First-principles data

With DFT (PBEsol), we obtain for Ni2AuSn2 in P3m1 (at 6 GPa) (remark: without LO-TO splitting) a maximum zone-center phonon frequency (no LO-TO splitting) of 261 1/cm. With r2SCAN-L, we obtain for MnFe in No. 59 an average DOS within approximately ±0.4 eV of the Fermi level of 1.282 states/eV per atom. Calculations on Cs2SiH6 in No. 225 with DFT (LDA) yield a compression modulus of 23 GPa. With hybrid DFT (HSE06), we obtain for barium disulfide in No. 71 (+3.6% (010) biaxial strain) a volume of 31.8 A^3/atom. In experiments on unstrained BaS2 (C2/c), the volume is 29.04 Å³/atom (diffraction). Calculations on calcium indate in No. 227 (-3.6% (001) biaxial strain) with SevenNet-0 (machine-learned potential) (remark: without LO-TO splitting) yield a maximum zone-center phonon frequency (no LO-TO splitting) of 564 1/cm. With DFT (PBEsol), we obtain for AlRuGa in No. 63 a ΔHf of -0.52 eV/atom. With r2SCAN+D3(BJ)-ATM, we obtain for Cs2TaOI4Br in No. 107 a volume of 40.2 A^3/atom. Calculations on BiAgSeS in No. 156 (fixed YAgSeS cell) with hybrid DFT (HSE06) yield a theoretical minimum vertical band gap of 1.185 eV. Calculations on Al4AsSb3 in I-42m with vdW-DF2 yield a lowest zone-center optical phonon frequency (negative if imaginary) of 75.28 1/cm. With r2SCAN+D3(BJ), we obtain for Ag2UO4 in No. 139 an average electron effective mass of 0.49 mₑ. Calculations on K2NaIrH6 in No. 225 with DFT (PBEsol) yield a volume of 12.8 A^3/atom. Calculations on β-tellurium trioxide (under uniaxial strain of +3% in the [0001] direction, other dimensions fixed) with DFT (PBEsol) yield a strain energy of 8.319 meV per atom and a uniaxial stress (tension positive) of 7.509 GPa. With rev-vdW-DF2, we obtain for CoGaSn in No. 216 a ΔHf of -0.13 eV/atom. Calculations on MgZnO2 in No. 156 (2:2 superlattice) with DFT (PBEsol) yield an average lattice thermal conductivity at 300 K of 31.41 W/(m·K), a κL perpendicular to c at 300 K of 37.83 W/(m·K), a lattice thermal conductivity parallel to c (300 K) of 18.56 W/(m·K) and an isotopically pure lattice thermal conductivity κ_pure at 300 K, averaged over x, y and z of 33.73 W/(m·K). With DFT (r2SCAN), we obtain for ScAl3N4 in No. 6 an average distance from the Sc site to its 4 nearest neighbors of 2.064 Å. Calculations on TaNbW3 in No. 107 with DFT (r2SCAN) yield a product of resistivity and electron mean free path along the c direction of 11.70 10⁻¹⁶ Ω m². Calculations on BaZnIn in C2/m with optB88-vdW (remark: doubtful: it includes the strain energy of another functional's geometry) yield a ΔHf of -0.39 eV/atom. Calculations on Sn4S7Te in No. 160 with PET-OMat-S (machine-learned potential) (remark: without LO-TO splitting) yield a maximum zone-center phonon frequency (no LO-TO splitting) of 292 1/cm. Calculations on LaPd3Si in No. 99 with DFT (r2SCAN) yield an a of 4.215 Å, a lattice parameter c of 5.300 Å, a theoretical density of 8.576 g/cm³ and a mean distance to the closest neighbouring atom of 2.513 Å. With hybrid DFT (HSE06), we obtain for HfZrSb in C2/c a theoretical band gap of 0.00 eV. With DFT (PBEsol), we obtain for K2MgH3F in No. 71 (+2% (001) biaxial strain) a volume of 15.8 A^3/atom. With PET-OMat-S (machine-learned potential), we obtain for Ti3Co in No. 194 a volume of 15.2 A^3/atom. With DFT (PBEsol), we obtain for Cd3ZnTe4 in P3m1 a compression modulus of 43 GPa. With DFT (LDA), we obtain for YSc4AlN6 in No. 47 a volume of 11.0 A^3/atom.